blythite (Mn5Si3O12)
functional: vdW-DF2
cell volume per atom: 11 A^3/atom
expt.: volume = 10.40 Å³/atom (diffraction)

cubic BaSnO3 (Pm-3m)
functional: optB86b-vdW
enthalpy of formation: -2.4 eV/atom

δ-MoN (P63mc)
functional: BLYP
a-axis length: 5.848 Å
lattice parameter c: 5.710 Å
expt.: a = 5.725, c = 5.608 Å (hexagonal, N superlattice)

gupeiite (Fe3Si)
functional: BEEF-vdW
orientation-averaged shear modulus G: 84.4 GPa
isotropic Young's modulus: 222 GPa
isotropic Poisson ratio ν: 0.317
elastic tensor component C11: 254 GPa
elastic tensor component C12: 178 GPa
elastic tensor component C13: 178 GPa
expt.: shear modulus = 88 GPa (experimental value quoted from Rausch and Kayser), Young's modulus = 228 GPa (experimental value quoted from Rausch and Kayser), C11 = 234.09 GPa (DO3), C12 = 156 GPa (single crystal, 293 K, ultrasonic)

rock-salt VN (Fm-3m)
functional: PBE0
remark: in its own antiferromagnetic order
net magnetic moment μ: 0.0 μ_B/atom

zinc-blende ZnSe
functional: GGA-PBE
a-axis length: 5.735 Å
expt.: a = 5.666 Å (zincblende (B3))

orthorhombic Mn3B4 (Immm)
functional: AM05
net magnetic moment μ: 0.3 μ_B/atom

tetragonal PdSe (P4_2/mbc)
functional: SCAN
a-axis length: 11.634 Å
lattice parameter c: 7.028 Å
expt.: a = 11.565, c = 6.998 Å

rhombohedral BiFeO3 (R3c)
functional: r²SCAN, Reuss's bound, as under hydrostatic pressure
bulk modulus: 104 GPa
expt.: bulk modulus = 100 GPa (powder, synchrotron XRD in a diamond anvil cell at room temperature)

cubic Ag (Fm-3m)
functional: GGA-PBEsol
a-axis length: 4.054 Å
expt.: a = 4.09 Å (fcc)

cubic Cs2TlAgBr6 (Fm-3m)
functional: HSEsol
cell volume per atom: 33 A^3/atom

YAg2 (I4/mmm)
functional: BEEF-vdW
a-axis length: 3.777 Å
lattice parameter c: 9.378 Å
expt.: a = 3.701, c = 9.201 Å (MoSi2 type)